First-principles data

compound; space group; system; functional; remark; result; measured
Pd2Au2Al; I4/mmm; Zn substituting for Al, 1 in 5; DFT-HSE06; -; density of states within about 0.4 eV of the Fermi level 0.230 states/eV per atom; -
BiSF; P63mc, No. 186; neutral F vacancy, 24-atom supercell, referenced to the pure elements; AM05; doubtful: it includes the strain energy of another functional's geometry; formation energy 4.00 eV; -
VPt(110); P4/mmm, No. 123; 17.0 Å thick layer; MEAM (force field); -; surface energy 2.77 J/m²; -
CaIrO3; Cmcm; Fe substituting for Ir, 1 in 6; DFT-HSE06; doubtful: the cells may be in different spin or electronic states, so their differences needn't come from the stated change; density of states within about 0.4 eV of the Fermi level 0.025 states/eV per atom; -
ordered BeSe0.5Te0.5(110); I-42d, No. 122; 7.6 Å thick layer; WC; -; electron affinity 1.95 eV; -
famatinite-type Cu3AsSe4; -; Sb incorporated on the Se sublattice, site fraction 1/16; optB88-vdW; doubtful: it includes the strain energy of another functional's geometry; substitution energy 0.73 eV; -
YScAlIn3Te6; C2, No. 5; -; DFT-HSE06; doubtful: it includes the strain energy of another functional's geometry; energy of mixing from YSc2In3Te6 and YAl2In3Te6 in the C2/m structure 6.878 meV/atom; -
In3Ga2Al3As8; Cm, No. 8; neutral antisite As on the Al sublattice (site 2 of 3), 48-atom supercell, referenced to the pure elements; MACE-MPA-0 (machine-learned potential); -; formation energy 1.85 eV; -
O3-nickel(IV) oxide; -; 2D slab, 3-layer-thick film; LAK; -; ionization energy 8.82 eV; -
Pb5Sn2Se7(001); C2/m, No. 12; 9.5 Å thick layer; DFT-r2SCAN; doubtful: it includes the strain energy of another functional's geometry; surface energy 0.25 J/m²; -
Zr3RhCu2Al3; P-62m; -; WC; doubtful: the average over energy may be far from the value at the Fermi level itself, and can even change the other way; density of states within about 0.4 eV of the Fermi level 0.768 states/eV per atom; -
In2HfSe3; P21/m, No. 11; neutral Hf vacancy, 48 atoms per supercell; rVV10; -; "calculated widest gap near the Fermi level 0.288 eV; calculated gap between filled and empty levels 0.000 eV"; -
Y6ScInN8; P2/m; neutral Sc interstitial, 32-atom cell; DFT-HSE06; -; "calculated widest gap near the Fermi level 1.518 eV; calculated gap between filled and empty levels 0.000 eV"; -
CsAuF6; R-3; -; DFT-r2SCAN; -; "lattice constant a 7.866 Å; lattice constant c 7.973 Å; density 5.176 g/cm³; mean distance to the nearest neighbour 2.060 Å; shortest distance between two atoms 1.911 Å"; a = 7.81 Å (powder XRD)
LaRhSn2; C2/m; -; r²SCAN+SOC; -; density of states within about 0.4 eV of the Fermi level 0.451 states/eV per atom; -
Y4InSe3; I4/mmm; (100) surface, 14.5 Å film; BEEF-vdW; -; calculated band gap 0.00 eV; -
Zr4Ag; I4/mmm, No. 139; neutral antisite Zr on the Ag sublattice, 25 atoms per supercell; r²SCAN+SOC; -; density of states within about 0.4 eV of the Fermi level 1.156 states/eV per atom; -
HfAgZn; -; (11-20)-cut slab, thickness of about 9 Å, with substitution of the outermost Ag by Au; DFT-HSE06; -; work function 4.63 eV; -
K2AgVSe4(100); Fddd, No. 70; 4.4 Å thick layer; DFT-HSE06; -; largest spin moment on one atom 2.602 μB; -
Al; -; (0001) film, about 14 Å thick; rMS-RPBEl; doubtful; density of states within about 0.2 eV of the Fermi level 0.419 states/eV per atom; -
AlB6N4P3; R3m, No. 160; -; PET-OMat-S (machine-learned potential); -; "elastic constant C44 110.7 GPa; Poisson's ratio (Hill average) 0.249"; -
stannite copper iron tin sulfide(100); -; 10.8 Å thick layer; DFT-r2SCAN; not the ground state; magnetic moment 0.50 μB per atom; -
Nb14WFe; P4/mmm; neutral Nb vacancy (site 2 of 5), 32-atom cell, from the pure elements; DFT-HSE06; doubtful: it includes the strain energy of another functional's geometry; formation energy 2.29 eV; -
SrZnRhSn2(100); P4/nmm, No. 129; 4.6 Å thick layer; DFT-r2SCAN; -; work function 3.48 eV; -